Crystal	Symmetry	System	measured	Functional	Remark	Result
ordered PbS₀.₅Se₀.₅	P4/nmm	neutral lead-on-selenium antisite defect (Pb_{Se}), 32-atom cell, chemical potentials of the pure elements	-	SevenNet-l3i5 (machine-learned potential)	-	formation energy 2.41 eV
NiB	Cmcm	(001) surface, 5.9 Å film	-	DFT (PBEsol)	-	electron work function 5.27 eV
Zn₃SeTe₂	P3m1	-	-	PET-OMAD-S (machine-learned potential)	-	E_form -0.47 eV atom⁻¹
MoSe2	-	neutral Mo-on-Se antisite in a sheet, under -1% of biaxial strain in its plane, 36-atom cell	-	DFT (PBEsol)	doubtful	ionization energy 4.70 eV
(112̄0) hexagonal lanthanum oxysulfide surface	P3̄m1	8.0 Å thin film	-	DFT (PBEsol)	-	ionization energy 4.23 eV
(010) TiWGa₆ surface	C2/m	9.5 Å thin film	-	r2SCAN meta-GGA	-	electron work function 4.48 eV
α-AgGaO2	R-3m	(10-10) surface, 5.2 Å film	-	DFT (PBEsol)	doubtful	electron work function 5.38 eV
Mg₃ZnS₂O₂	Cmmm	-	-	SevenNet-0 (machine-learned potential)	-	Hill shear modulus 58.41 GPa; polycrystalline Young's modulus (Hill) 146.4 GPa; maximum zone-centre phonon frequency ω_max of the modelled cell 410.9 cm-1; Poisson's ratio (Hill) 0.253; isotropic aggregate VP 7.152 km s⁻¹; polycrystalline transverse sound velocity 4.113 km s⁻¹
SrSi (strontium monosilicide)	Cmcm	(100)-oriented surface, 9.4 Å thin film	-	PET-MAD-S 1.6 (machine-learned potential)	-	surface energy 1.03 J/m2
NbS2	-	sheet	-	DFT-LDA	-	electron work function 5.58 eV
BaSrF₂Cl₂	Imma	-	-	LAK	-	theoretical widest gap in the density of states around EF 6.289 eV; theoretical ε(lowest unoccupied) − ε(highest occupied) 6.289 eV
hexagonal diamond Sn	P63/mmc	(0001) surface, 7.7 Å film, hydrogen-capped	-	r²SCAN+D3(BJ)	doubtful: it includes the strain energy of another functional's geometry	γ (relative to bulk and molecular H₂) 0.436 J/m2
(0001) C40 chromium disilicide surface	-	10.5 Å thin film	CrSi2 (P6222): work function 3.78 eV	DFT (PBEsol)	-	electron work function 4.34 eV
H2CoO2	C2/m	-	-	rVV10	-	unit-cell edge length a 5.656 Å; length of lattice vector b 3.147 Å; c 4.558 Å
(112̄0) BaAg₂Ga surface	R3̄m	9.1 Å thin film	-	DFT (PBEsol)	-	D(E) averaged from about 0.2 eV below to about 0.2 eV above EF 0.744 states/eV per atom
CsCl-type BeCo	-	-	-	WC	-	magnetization M 0.15 μB/atom
Ga4TeSe2S	R3m	Bi substituting for S, 1 in 4	-	PBE+D3(BJ)	-	unit-cell edge length a 3.875 Å; c 47.34 Å; mean dopant-site bond length (CN = 3) 2.670 Å; change in cell volume per atom 2.277 %
SiO₂ (silicon dioxide)	-	thin film exposing the (110) face, roughly 12 angstroms thick	-	PBE+D3(BJ)	-	theoretical Eg^dir 3.761 eV
alpha-tin(II) sulfide	-	2D sheet, 5-layer	SnS (Pnma): ionisation energy 4.71 eV (single crystal, 300 K, XPS)	r2SCAN meta-GGA	-	ionization energy 4.50 eV
rutile VO2	P42/mnm	(100) surface, 11.5 Å film	-	SevenNet-0 (machine-learned potential)	-	surface energy 0.64 J/m2
Li₆CdTl₅	P3m1	tin substitutional on thallium (Sn_{Tl}) (site 5 of 5), 1/15 substitution	-	DFT (PBEsol)	-	D(E) averaged from about 0.4 eV below to about 0.4 eV above EF 0.335 states/eV per atom
InGaAl2S6	Pm	-	-	GW (G₀W₀@PBE)	-	theoretical energy band gap 2.76 eV
CoPd	R3̄m	-	-	MEAM (force field)	-	cell volume per atom 13.2 A^3/atom
(101̄0) α-tantalum hemicarbide surface	P3̄m1	8.1 Å thin film	-	DFT (PBEsol)	-	electron work function 3.23 eV
(010) Pt₃Se₄Te₂ surface	C2/m	7.7 Å thin film	-	DFT (PBE)	-	surface energy 0.72 J/m2
Mg2Zn3S4Se	Cm	-	-	DFT (PBEsol)	-	unit-cell edge length a 6.774 Å; length of lattice vector b 3.911 Å; c 16.14 Å
(010) In₂Ga₂AlAs₅ surface	Cm	8.2 Å thin film	-	SCAN	-	ionization energy 5.24 eV
cubic Laves phase ZrMo₂	-	neutral molybdenum-site vacancy (V_{Mo}), Mo-rich case, periodic cell with 24 atoms	-	r2SCAN meta-GGA	-	formation energy 3.64 eV
Cd₆Se₅Te	P1	neutral cadmium-site vacancy (V_{Cd}) (site 6 of 6), 24-atom cell, chemical potentials of the pure elements	-	MS2	doubtful: it includes the strain energy of another functional's geometry	formation energy 3.23 eV
HfZr₂N₃	Immm	-	-	SevenNet-l3i5 (machine-learned potential)	-	bulk modulus K 251 GPa
Nb (niobium metal)	Im3̄m	-	shear modulus 37.5 GPa (bcc, polycrystal, 298 K, commercial purity), Young's modulus 104.9 GPa (bcc, polycrystal, 298 K), C11 252.7 GPa (bcc, single crystal), C12 135 GPa (bcc), C44 28.7 GPa (bcc, single crystal, adiabatic), Poisson's ratio 0.397 (bcc)	DFT (PBEsol)	-	Hill shear modulus 32.91 GPa; polycrystalline Young's modulus (Hill) 93.14 GPa; stiffness matrix element C11 269.8 GPa; stiffness matrix element C12 139.8 GPa; stiffness matrix element C44 20.09 GPa; Poisson's ratio (Hill) 0.415
Hf (hafnium)	P6/mmm	(0001)-oriented surface, 13.1 Å thin film	bulk Hf (P63/mmc): band gap 0 eV (a metal, no gap)	DFT-LDA	-	theoretical energy band gap 0.00 eV